K3NaAg2SbBi (space group Imm2, orthorhombic) by MS-B86bl (remark: doubtful: it includes the strain energy of another functional's geometry) -> E_rel (reference: Pm ordering, 48% unlike pairs) 0.186 meV atom⁻¹
C2CuN2Se2 (space group C2/m, monoclinic), at a pressure of 2 GPa by r²SCAN+D3(BJ) (remark: doubtful) -> magnetization M 0.0 μB per atom
TlYbBr3 (space group Pm-3m, cubic), using the CsYbBr3 cell parameters by GGA-PBEsol -> Voigt-Reuss-Hill Poisson ratio ν_VRH 0.294, polycrystalline longitudinal sound velocity 2.499 km s⁻¹, isotropic aggregate V_S 1.350 km s⁻¹, Debye temperature from elastic constants 137.3 K
AmO2 (space group Fm-3m), +2.25% biaxial strain in the (001) plane, other dimensions held by r²SCAN -> largest local spin magnetic moment μ_spin 5.391 μB, strain energy per atom 17.32 meV atom⁻¹, average in-plane stress (σ_xx + σ_yy)/2 (tensile > 0) 9.521 GPa
Rb5CuAs2 (space group R-3m, rhombohedral) by GGA-PBEsol -> formation energy -0.3 eV atom⁻¹
Rb2HgF6 (space group Fm-3m, cubic), uniaxial strain ∥ [001]: +1.6% by DFT-LDA (remark: doubtful: the average over energy may be far from the value at the Fermi level itself, and can even change the other way) -> D(E) averaged from about 0.2 eV below to about 0.2 eV above E_F 0.940 states/eV per atom
R-Nb2O5 (space group C2/m), +2.4% uniaxial strain along [001] by WC -> theoretical bandgap energy 2.5 eV; vs measured: Nb2O5 (phase not stated): band gap = 3.4 eV (n-type)
Zr2WTi2C5 (space group R3m, rhombohedral), R3m configuration, 12% heteroatomic pairs by PET-MAD-S 1.6 (machine-learned potential) -> isotropic aggregate V_S 4.657 km s⁻¹, Debye temperature from elastic constants 682.9 K
Ag2PdO2 (space group Immm, orthorhombic) by GGA-PBEsol -> volume per atom 13 Å^3/atom; vs measured: volume = 13.56 Å³/atom (diffraction)
CTe2 (space group Pbcn, orthorhombic), (001) biaxial strain, ε = +1.2% by rVV10 -> reciprocal of the direction-averaged inverse hole effective mass 0.415 mₑ, strain energy per atom 0.517 meV atom⁻¹, average in-plane stress (σ_xx + σ_yy)/2 (tensile > 0) 0.201 GPa
B13O2 (space group R-3m, rhombohedral) by MACE-MPA-0 (machine-learned potential) (remark: doubtful: it relaxed to a cell whose proportions differ from the given one's by over 8%; without LO-TO splitting) -> ω_max(Γ) 1333 cm-1
CrPt5 (space group P4/mmm) by GGA-PBEsol (remark: without LO-TO splitting) -> ω_max(Γ) 274 cm-1
Fe4NiGa2 (space group R-3m, rhombohedral) by MS-B86bl -> D(E) averaged from about 0.2 eV below to about 0.2 eV above E_F 0.508 states/eV per atom, spin polarization near the Fermi level -1.95 %, largest local spin magnetic moment μ_spin 2.346 μB
Rb2ZnF2I2 (space group I4/mmm) by r²SCAN -> theoretical bandgap energy 3.2 eV
Mg4PbP2Sb2 (space group P4/mmm, tetragonal) by PET-OMat-S (machine-learned potential) -> formation energy -0.2 eV atom⁻¹
CuGaSi2O6 (space group R3, rhombohedral), (0001) biaxial strain, ε = -1% by DFT-LDA -> theoretical minimum direct energy gap 0.951 eV